Simulation summary

Compound  Space group  System  Theory  Remark  Top optical phonon [cm-1]  experimental value
MgBe2N2  P-3m1  -1% uniaxial strain along [0001]  PBEsol  without LO-TO splitting  801  -
TiNbMo2  P2/m  -  PBEsol  without LO-TO splitting  276  -
β-Sn  I41/amd  at 4.5 GPa  r2SCAN  without LO-TO splitting  147  Sn (beta-Sn, body-centred tetragonal, I41/amd) at ambient pressure: highest zone-centre phonon = 125.1 cm⁻¹ (300 K, Raman scattering)
cubic caesium iodide (CsI)  No. 225  -  PBEsol  without LO-TO splitting  62  CsI (Pm-3m): highest zone-centre phonon = 63.7 cm⁻¹ (give or take 1.7)
trigonal PbMg2N2  No. 164  -  CHGNet 0.3.0+D3(BJ) (machine-learned potential)  without LO-TO splitting  444  -
rock-salt AgBr  Fm-3m  at 4 GPa  PBEsol  without LO-TO splitting  110  AgBr (Fm-3m) at ambient pressure: highest zone-centre phonon = 79 cm⁻¹ (290 K, far-infrared reflection)
tetragonal B2NP  No. 115  -  GFN1-xTB (tight binding)  without LO-TO splitting  945  -
β′-AgCd  -  P = 1.5 GPa  PBE  without LO-TO splitting  145  -